KB6 [Pm-3m] / GGA-PBEsol / cell volume per atom: 11 Å³ per atom
CsCl-type PdIn, -1.5% biaxial strain in the (111) plane / PET-OMAD-S (machine-learned potential) / cell volume per atom: 17 Å³ per atom
IrRu5 [Cmmm], -3% biaxial strain in the (001) plane / r²SCAN / cell volume per atom: 13 Å³ per atom
Sc5RhPd4 [P4/mmm] / GGA-PBEsol / cell volume per atom: 17 Å³ per atom
ordered Sr0.5Ca0.5Mg2Al2N4 [P1], +2.25% biaxial strain in the (001) plane / vdW-DF2 / cell volume per atom: 13 Å³ per atom
Ru2VO6 [P4_2/mnm] / r²SCAN / cell volume per atom: 10 Å³ per atom
CrAu3 [Pm-3m], -2% biaxial strain in the (001) plane / r²SCAN / cell volume per atom: 17 Å³ per atom
HfGeO4 [I4_1/a] / PET-OMAD-S (machine-learned potential) / cell volume per atom: 10 Å³ per atom [expt.: volume 10.34 Å³/atom (diffraction)]
Ba4TiRuO8 [Cmmm] / r²SCAN / cell volume per atom: 15 Å³ per atom
Sc5Rh4Cu [P4/mmm] / MACE-MPA-0 (machine-learned potential) / cell volume per atom: 17 Å³ per atom
Rb3OsS4 [I4/mmm] / GGA-PBEsol / cell volume per atom: 28 Å³ per atom
SmCuO3 [Pm-3m] / PET-OMat-S (machine-learned potential) / cell volume per atom: 11 Å³ per atom
Ti2CoPt2CuAl2 [P-4m2] / MACE-MPA-0 (machine-learned potential) (remark: not the ground state) / cell volume per atom: 14 Å³ per atom
CrNiAl2 [P4/mmm] / GGA-PBEsol / cell volume per atom: 12 Å³ per atom
FeIn2SnO6 [R-3], spins alternating (10-10) planes / GGA-PBEsol / cell volume per atom: 12 Å³ per atom
FeCu2 [P21/m] / GGA-PBEsol (remark: not the ground state) / cell volume per atom: 11 Å³ per atom